{"compound": "PbZrBa2O6", "space_group": "Fm-3m", "method": "HSE06@PBE", "calculated band gap Eg [eV]": 4.06}
{"compound": "In2CdGeO6", "space_group": "P-6m2", "system": "in the unit cell of ZnIn2GeO6", "method": "DFT (LDA)", "avg. NN distance rNN [Å]": 1.936, "average distance from the Cd site to its 5 nearest neighbors [Å]": 2.078}
{"compound": "InGaNSb", "space_group": "P3m1", "system": "-3% biaxial strain in the (0001) plane", "method": "LAK", "density of states within about 0.2 eV of the Fermi energy [states/eV per atom]": 0.218}
{"compound": "face-centered cubic palladium", "method": "DFT-PBE", "C44 [GPa]": 65.78, "Poisson's ratio from the Hill-averaged bulk and shear moduli": 0.391, "polycrystalline P-wave velocity [km/s]": 4.374, "aggregate shear-wave velocity VS [km/s]": 1.849, "Debye temperature derived from elastic moduli [K]": 251.1, "expt.": "C44 = 70.8 GPa (fcc, single crystal), Poisson's ratio = 0.39 (fcc), longitudinal speed of sound = 4.68 km/s, transverse speed of sound = 2.005 km/s (cubic, 0 K), Debye temperature = 274 K (compiled low-temperature limit)"}